Computed values

NaGdF4 in I41/amd, #141 by r²SCAN -> formation energy -3.93 eV/atom; vs measured: NaGdF4 (alloy, P-6): formation enthalpy = -2306 kJ/mol (298 K, oxide melt solution calorimetry)
NiCoSe2 in P-4m2, #115 by r²SCAN + spin-orbit coupling -> magnetic anisotropy constant -1.89 MJ/m³, magnetic anisotropy energy -0.86 meV per magnetic atom
Ti4Ta2Zn3C3 in C2/c, #15 by r²SCAN -> formation energy -0.58 eV/atom
Ca2MgPd4Sb3 in P-4m2, #115 by r²SCAN -> nearest neighbours (Pd–Sb) 2.57 Å, nearest neighbours (Mg–Pd) 2.67 Å, nearest neighbours (Ca–Sb) 3.33 Å